tetragonal ordered Hf0.2Ti0.8N (space group I4/mmm), uniaxially strained by +0.75% along [110]
functional: r2SCAN
average volume per atom: 10.0 Å^3/atom

BiAs7S12 (space group Pm), -0.8% biaxial strain in the (010) plane
functional: r2SCAN+D3(BJ)
average volume per atom: 22.1 Å^3/atom

K2InScI6 (space group R3)
functional: HSE06
average volume per atom: 45.7 Å^3/atom

rhombohedral CrGaF6 (space group R-3), constrained to the CrAlF6 lattice
functional: PBEsol+SOC
maximum site-projected spin moment: 2.790 Bohr magnetons
maximum absolute local orbital moment: 0.040 Bohr magnetons

orthorhombic Co3Pt5 (space group Cmmm), NSP calculation
functional: SOGGA11
average volume per atom: 13.7 Å^3/atom

monoclinic CoIrPt4Al8 (space group C2/m), -1.6% isotropic strain within the (010) plane
functional: PET-OMAD-S (machine-learned potential)
strain energy per atom: 7.862 meV/atom
average of the two in-plane principal stresses (tension taken as positive): -5.436 GPa

C3H6N2S (space group P21/c), at 0.5 GPa
functional: r2SCAN+D3(BJ)
average volume per atom: 8.9 Å^3/atom
measured: C3H6N2S (P21/c) at ambient pressure: volume = 9.55 Å³/atom (120 K, diffraction)

vacancy-ordered double perovskite potassium chlorostannate (space group Fm-3m), +1% isotropic strain within the (001) plane
functional: PBEsol
strain energy per atom: 0.056 meV/atom
average of the two in-plane principal stresses (tension taken as positive): 0.205 GPa

rhombohedral TiW6Al (space group R-3m)
functional: MS1
DOS within ~0.2 eV of EF: 0.721 states/eV per atom

trigonal SnMn2F6 (space group P-31m)
functional: HSE06
calculated band gap: 4.08 eV

orthorhombic CrIr2 (space group Cmcm)
functional: SevenNet-0 (machine-learned potential)
min. optical phonon freq. at Γ (imag. as negative): 50.78 1/cm

CoNi2Cu2 (space group Imm2), on the lattice of RuNi2Cu2
functional: PBEsol
magnetization M: 0.52 μB per atom